DFT results

Within EAM (force field), Ag (silver) (C2/m) (-2.4% (001) biaxial strain) is found to have a mean atomic volume of 17 Å^3/atom. Measurements on unstrained Ag (Fm-3m) find a volume of 17.05 Å³/atom (293 K, diffraction).